DFT results

* HgI7 [#2]: HSE calculated energy band gap 0.00 eV
* PbSb2O6-type CaSb2O6 [P-31m]: HSE calculated energy band gap 4.78 eV; vs measured: band gap 3.6 eV (layered structure)
* Ag2ZnSiS4 [Pc]: an optimally tuned hybrid with spin-orbit coupling calculated energy band gap 3.46 eV; vs measured: optical gap 3.28 eV (at an unstated temperature, by diffuse reflectance spectroscopy)
* ScAs3S6 [R-3]: HSE calculated energy band gap 2.39 eV